formula & symmetry & case & method & theoretical E$_g$ [eV] & experimental value \\
\hline
Li3MoO3H3 & R3 & - & HSE06 & 4.24 & - \\
ordered Mg$_{0.2}$Zn$_{0.8}$Se$_{0.4}$Te$_{0.6}$ & R3m & [11$\bar{2}$0] axis strained uniaxially by -2% & vdW-DF-C09 & 0.67 & - \\
CuNb$_4$Ru$_5$ & C2/m & - & HSE06 & 0.00 & - \\
CdInSbSe & R3m & - & HSE06 & 0.46 & - \\
GaVO$_4$ (gallium orthovanadate) & C2/m & in the GaNbO$_4$ lattice & PBEsol & 2.09 & - \\
CuNb$_3$ & Pm$\bar{3}$n & - & HSE06 & 0.00 & - \\
NbMo2S3Se3 & P3m1 & - & HSE12 & 0.00 & - \\
CuO$_2$Sr & P4/mmm & in the SrAgO$_2$ lattice & mBEEF & 0.00 & CuO2Sr (Cmcm): optical gap 1.42 eV (roughly, for light polarised along the Cu–O chains, at 300 K, by optical absorption and photoreflectance, on a single crystal) \\